{"compound": "B1 YN", "method": "MACE-MPA-0 (machine-learned potential)", "volume [Å³ per atom]": 14.8, "observed": "volume = 14.50 Å³/atom (diffraction)"}
{"compound": "B1 CaS", "system": "ε_[001] = +1%, uniaxial", "method": "revPBE", "volume [Å³ per atom]": 24.1, "observed": "unstrained CaS (Fm-3m): volume = 23.03 Å³/atom (diffraction)"}
{"compound": "Zn2Cd3Sn3O8", "space_group": "P4mm", "system": "pressure: 3 GPa", "method": "PBE+D3(BJ)", "volume [Å³ per atom]": 14.3}
{"compound": "YSc3AlN5", "space_group": "Cm", "method": "PET-OMAD-S (machine-learned potential)", "volume [Å³ per atom]": 11.3}
{"compound": "antifluorite Rb2S", "space_group": "Fm-3m", "method": "DFT (PBEsol)", "volume [Å³ per atom]": 37.7, "observed": "volume = 37.31 Å³/atom (diffraction)"}
{"compound": "cubic BP", "method": "PW91", "volume [Å³ per atom]": 11.8, "observed": "volume = 11.77 Å³/atom (diffraction)"}
{"compound": "Sr2HfTiO6", "space_group": "P4/mmm", "system": "pressure: 3 GPa", "method": "r2SCAN meta-GGA", "volume [Å³ per atom]": 12.8}
{"compound": "CdMgSTe", "space_group": "R3m", "method": "DFT (PBE)", "volume [Å³ per atom]": 29.4}